## MnFeGe₂ [No. 4]
DFT-LDA results
net magnetization: 0.79 μB per atom

## VMnB [Fmmm]
DFT (PBEsol) results
net magnetization: 0.13 μB per atom

## (112̄0)-oriented NiAs-type chromium monotelluride surface, 8.2 Å slab
DFT (PBEsol) results
net magnetization: 2.00 μB per atom

## Mn3Sn [P63/mmc], (0001) surface, 4.2 Å film
DFT (PBE) results
net magnetization: 2.08 μB per atom

## Co4Pd3, (100) film, about 10 Å thick ({211} on the underlying cubic axes), with Pt for the outermost Pd
DFT (PBEsol) results
net magnetization: 1.20 μB per atom

## (112̄0)-oriented TaCo₂Cu surface [No. 156], 8.0 Å slab
DFT (PBE) results
net magnetization: 0.62 μB per atom

## B20 MnSi [P213], (001) surface, 4.5 Å film
DFT (PBE) results
net magnetization: 1.11 μB per atom

## β-manganese pyrovanadate
DFT (PBE) results
net magnetization: 0.91 μB per atom

## Cr3NiSb4 [P-3m1], (10-10) surface, 10.3 Å film
DFT (PBEsol) results
net magnetization: 1.11 μB per atom

## (0 1 0)-oriented Pd₄Co₂Si₃ surface [No. 38], 10.3 Å slab
DFT (PBEsol) results
net magnetization: 0.14 μB per atom

## (1 1 0)-oriented L21 Ru₂FeSn surface, 6.5 Å slab
DFT (PBE) results
net magnetization: 0.92 μB per atom

## HfNbTi₂O₈ [No. 89]
DFT (PBEsol) results
net magnetization: 0.08 μB per atom

## Co (cobalt), thin (111)-oriented layer, ~14 Å thick, outermost Co replaced by Pt
PW91 results
net magnetization: 1.27 μB per atom

## MnFePdNi [P4mm]
PW91 results
net magnetization: 1.90 μB per atom

## CrMn₂O₆, 2D form
WC results
net magnetization: 0.89 μB per atom

## (101̄0)-oriented hcp nickel surface [No. 194], 17.2 Å slab
r2SCAN meta-GGA results
net magnetization: 0.73 μB per atom

## CoNiAl₂ [No. 123]
PW91 results
net magnetization: 0.13 μB per atom

## Fe3Ni2 [Immm]
DFT-LDA results
net magnetization: 1.60 μB per atom
lab value: Fe0.6Ni0.4 (alloy, Fm-3m): saturation moment per atom 1.78 μB (magnetisation)

## VPtSi, thin (110)-oriented layer, roughly 8 angstroms thick, using the ordered phase's crystallographic axes
vdW-DF-C09 results
net magnetization: 0.26 μB per atom

## RhCo, thin (001)-oriented layer, ~8 Å thick ({10-11} of the parent hexagonal lattice), outermost Co replaced by Pt
DFT-LDA results
net magnetization: 0.65 μB per atom

## Ru4Co3 [R-3m], (11-20) surface, 5.2 Å film
DFT (PBEsol) results
net magnetization: 0.64 μB per atom

## (1 1 0)-oriented half-Heusler TiFeSb surface, 6.2 Å slab
DFT (PBEsol) results
net magnetization: 0.34 μB per atom

## CrOCl (chromium(III) oxychloride) [No. 59], 2D form, 1L nanosheet
PBEsol+U results
net magnetization: 1.00 μB per atom

## Li2CrO3 [C2/c]
PBE+U results
net magnetization: 0.33 μB per atom